We ran PET-OMat-S (machine-learned potential) on a neutral Mo-on-Ti antisite defect (Mo$_{\mathrm{Ti}}$) in TiNbMoSi$_6$ (P2) (36-atom supercell, elemental reference states) and found that its E$_f$ is 0.4 eV. We ran DFT-PBE on Nb substituting for Zr (4-fold site) in Zr3TiO8 (I-42m) (1 in 12) and found that its calculated maximum gap around the Fermi energy is 3.036 eV and its calculated HOMO-LUMO energy gap ΔE$_{HL}$ is 0.000 eV. When the FeNiB$_2$ (010) surface (Pmc2$_1$) (11.8 Å thick layer) is calculated with DFT-r2SCAN (remark: doubtful), the calculated electronic band gap is 0.0 eV. When a neutral Cd vacancy defect (Vac$_{\mathrm{Cd}}$) in CdZnTe$_2$ (P$\bar{4}$m2) (32-atom supercell, elemental reference states) is calculated with SevenNet-0+D3(BJ) (machine-learned potential), the E$_f$ is 1.4 eV. We ran DFT-PBE on the perovskite lanthanum lutetium oxide (001) surface (5.8 Å thick layer) and found that its VBM depth below vacuum is 5.2 eV. When rock-salt RbH (Fm-3m) is calculated with DFT-PBEsol, the atomic volume is 26 Å^3/atom. When it is measured, the volume is 27.35 Å³/atom (298 K, diffraction). We ran PBE+D3(BJ) on Br replacing S (Br$_{\mathrm{S}}$) (site 1 of 3) in WMoS$_3$Te (P$\bar{6}$m2) (1 in every 18 substituted) and found that its a is 3.236 angstrom, its lattice constant c is 25.15 angstrom, its avg. dopant–NN distance (3 neighbors) is 2.643 angstrom and its relative change in volume per atom is 0.867 %. We ran MACE-MPA-0 (machine-learned potential) on Al$_3$InN$_4$ (Cm) and found that its enthalpy of formation is -1.0 eV per atom. When Ta substituting for Mo in Nb2WMoS8 (Pmm2) (1 in 4) is calculated with r2SCAN+rVV10 (remark: doubtful: it includes the strain energy of another functional's geometry), the substitution energy is -0.7 eV. We ran DFT-PBE on β-Mn2V2O7 (C2/m) (remark: not the ground state) and found that its atomic volume is 13 Å^3/atom. In the lab, Mn2V2O7 (C2/m) shows a volume of 12.85 Å³/atom (diffraction). When a neutral Ga interstitial in InGa3AlAs5 (Cm) (30-atom cell, from the pure elements) is calculated with DFT-PBE (remark: doubtful), the E$_f$ is 2.3 eV. We ran DFT-PBEsol on Zn$_4$SeS$_3$ (P$\bar{4}$3m) and found that its enthalpy of formation is -0.8 eV per atom. We ran DFT-PBEsol on a neutral N vacancy (next to 3 Ge) in Ge3Si3N8 (R3) (28-atom cell) and found that its mean outward relaxation of the nearest neighbours around the defect is -0.135 angstrom and its maximum host-atom displacement is 0.135 angstrom. We ran vdW-DF-C09 on Zr substituting for Nb in AlB2-type NbB2 (P6/mmm) (1 in 8) and found that its average DOS within approximately ±0.4 eV of the Fermi level is 0.326 states/eV per atom. When the SnSiO$_4$ (010) surface (Cmmm) (6.4 Å thick layer) is calculated with DFT-HSE06, the electron affinity is 5.5 eV. We ran PBE+D3(BJ) on a neutral In-on-Se antisite in In4TeSeS2 (P3m1) (32-atom cell, from the pure elements) and found that its E$_f$ is 2.6 eV. We ran PBE+D3(BJ) on a neutral Br vacancy defect (Va$_{\mathrm{Br}}$) in VBrCl (Cm) (periodic cell with 36 atoms) and found that its total spin magnetic moment of the cell is 1 Bohr magnetons and its highest spin magnetic moment among all atomic sites is 2.416 Bohr magnetons. We ran DFT-r2SCAN on the (100) surface of LiLaTiO4 (P4/nmm) (3.8 Å film) and found that its surface formation energy is 0.8 J/m2. We ran DFT (LDA) on a neutral Mo vacancy defect (Vac$_{\mathrm{Mo}}$) (site 1 of 2) in molybdenum mononitride (MoN) (P6$_3$/mmc) (32-atom simulation cell, -0.8% equibiaxial strain parallel to (0001)) and found that its average DOS within approximately ±0.4 eV of the Fermi level is 0.372 states/eV per atom. We ran DFT-r2SCAN on ZrTiGe2O8 (Immm) and found that its atomic volume is 11 Å^3/atom. We ran MS2 on a neutral Pt vacancy in NiAs-type PtSn (P63/mmc) (32-atom cell) and found that its average DOS within approximately ±0.4 eV of the Fermi level is 0.394 states/eV per atom. When the (11-20) surface of CdHgSTe (P3m1) (8.9 Å film) is calculated with DFT-HSE06, the electron affinity is 4.3 eV. We ran PET-MAD-S 1.6 (machine-learned potential) on the TaTiC$_2$ (110) surface (P4/mmm) (10.9 Å thick layer) and found that its surface formation energy is 1.8 J/m2. We ran WC on the β-germanium nitride (0001) surface (P6$_3$/m) (6.2 Å thick layer) and found that its electron affinity is 4.8 eV. When the zinc-blende cadmium telluride (110) surface (11.7 Å thick layer) is calculated with DFT-PBE, the electron affinity is 4.0 eV. When CdTe (zinc blende, F-43m) is measured, the electron affinity is 4.3 eV. When a neutral Ge vacancy defect (Vac$_{\mathrm{Ge}}$) (next to 1 Ge and 3 Sn) in SnGe$_3$ (P6$_3$mc) (Sn-rich environment, 32 atoms per supercell) is calculated with DFT-PBEsol (remark: doubtful), the E$_f$ is 1.3 eV. When the magnesium metasilicate ilmenite (10$\bar{1}$1) surface (3.9 Å thick layer) is calculated with PET-MAD-S 1.6+D3(BJ) (machine-learned potential), the surface formation energy is 1.9 J/m2. We ran DFT (LDA) on Mg$_2$PtSi (P6$_3$/mmc) (remark: doubtful: it includes the strain energy of another functional's geometry) and found that its enthalpy of formation is -0.7 eV per atom. We ran DFT-PBEsol on HfTi$_3$O$_8$ (C222) and found that its enthalpy of formation is -3.3 eV per atom. We ran optB88-vdW on a neutral Pt self-interstitial (Pt$_{\mathrm{i}}$) in PtPdGeSi (Pmc2$_1$) (periodic cell with 32 atoms) and found that its average DOS within approximately ±0.4 eV of the Fermi level is 0.271 states/eV per atom. When the Sn$_2$S$_3$Se (110) surface (Imm2) (15.7 Å thick layer) is calculated with HSE06@PBE, the calculated direct gap E$_g$,dir is 1.349 eV. When LiRuIn$_2$ (Fm$\bar{3}$m) is calculated with DFT-PBEsol, the a is 6.426 angstrom. As measured, it has a = 6.439 Å (diffraction).